DFT results

Ti2VO6 [Pnnm], (100) surface, 4.7 Å film | HSE12s | magnetic moment 0.11 μB per atom
intermetallic MoFePtNi, (100) surface slab, about 7 Å thick, with Mn for the outermost Fe | optPBE-vdW (remark: doubtful) | magnetic moment 0.56 μB per atom
FeRh4 [I4/mmm] | DFT-PBEsol (remark: not the ground state) | magnetic moment 0.48 μB per atom
TlNiO₃ (thallium nickel oxide) [Pnma], (0 0 1)-oriented surface, 5.2 Å film | HISS | magnetic moment 0.20 μB per atom
intermetallic FeCo₃Pd₂ (112̄0) surface [P3m1], 3.9 Å film | DFT (LDA) | magnetic moment 1.51 μB per atom
V2Ti2O7 [P-1], (010) surface, 5.0 Å film | HSEsol | magnetic moment 0.36 μB per atom
LaCrS₃ (lanthanum chromium sulfide) [Pnma], (0 0 1)-oriented surface, 6.5 Å film | hybrid DFT (HSE06) | magnetic moment 0.60 μB per atom
intermetallic Ti₅MoMn₆ (0 0 1) surface [Immm], 12.5 Å film | DFT-PBEsol | magnetic moment 0.30 μB per atom
intermetallic Ni₈In [I4/mmm] | DFT (LDA) | magnetic moment 0.32 μB per atom
CoMnS₃ (cobalt manganese sulfide) [P2₁/m], (0 1 0)-oriented surface, 11.4 Å film | DFT (r2SCAN) | magnetic moment 0.91 μB per atom
Heusler ZrCo₂Al (1 1 0) surface, 8.5 Å film | DFT (LDA) | magnetic moment 0.00 μB per atom
intermetallic Co₃CuAl₂ (112̄0) surface [P3m1], 7.8 Å film | DFT (r2SCAN) | magnetic moment 0.83 μB per atom
intermetallic FePtNi, (100) surface slab, about 8 Å thick (on the ordered crystal's own axes), with Mn for the outermost Fe | hybrid DFT (HSE06) | magnetic moment 1.69 μB per atom
CrRh₂Te₄ (chromium rhodium telluride) [C2/m], (0 0 1)-oriented surface, 11.8 Å film | HISS | magnetic moment 0.47 μB per atom
LaUW₂B₈ (lanthanum uranium tungsten boride) [Amm2] | MS0 | magnetic moment 0.04 μB per atom
intermetallic CrCo₂ (0 1 0) surface [Cmcm], 12.8 Å film | DFT-PBEsol | magnetic moment 0.30 μB per atom
TlFeBr₃ (thallium iron bromide) [Pnma], (0 0 1)-oriented surface, 15.1 Å film | r²SCAN+rVV10 | magnetic moment 0.80 μB per atom
intermetallic RhCoHgGa [F4̄3m] | SOGGA | magnetic moment 0.05 μB per atom
MgMnTe₂ (magnesium manganese telluride) [P4̄m2] | DFT-PBEsol (remark: not the ground state) | magnetic moment 1.25 μB per atom
YScCr2O8 [I-4m2] | hybrid DFT (HSE06) | magnetic moment 0.17 μB per atom
intermetallic Cr₂Mn, (0001) surface slab, about 12 Å thick ({111} on the underlying cubic axes), with W for the outermost Cr | MS1 (remark: doubtful) | magnetic moment 0.29 μB per atom
rutile VO2 [P42/mnm], (101) surface, 11.9 Å film | hybrid DFT (HSE06) | magnetic moment 0.33 μB per atom
intermetallic FeCo₄Ni₇ (0 0 1) surface [P1̄], 12.0 Å film | DFT-PBEsol | magnetic moment 1.16 μB per atom
FePd3Au [C2/c] | hybrid DFT (HSE06) | magnetic moment 0.80 μB per atom
intermetallic Mn₃Pt [Pm3̄m] | BEEF-vdW | magnetic moment 0.49 μB per atom
intermetallic Mg₂FeGa₃ (101̄0) surface [P6₃/mmc], 4.5 Å film | DFT (r2SCAN) | magnetic moment 0.45 μB per atom
intermetallic Sc₂MnRh₃ (112̄0) surface [P3̄m1], 8.8 Å film | hybrid DFT (HSE06) | magnetic moment 0.80 μB per atom
Ni₂PtF₈ (nickel platinum fluoride) [C2/m], (0 0 1)-oriented surface, 8.3 Å film | LDA+U (remark: not the ground state) | magnetic moment 0.36 μB per atom
D019 Ni₃Al | hybrid DFT (HSE06) | magnetic moment 0.35 μB per atom; vs observed: Ni3Al (Pm-3m): net moment 0.0563 μB/atom (at a low temperature)
MnRhSb [F-43m], (110) surface, 6.4 Å film | vdW-DF2 | magnetic moment 1.29 μB per atom
MnFe3Se4F4 [P3m1] | rev-vdW-DF2 | magnetic moment 0.97 μB per atom
intermetallic Ti₂CrIr [Fm3̄m] | DFT (r2SCAN) | magnetic moment 0.21 μB per atom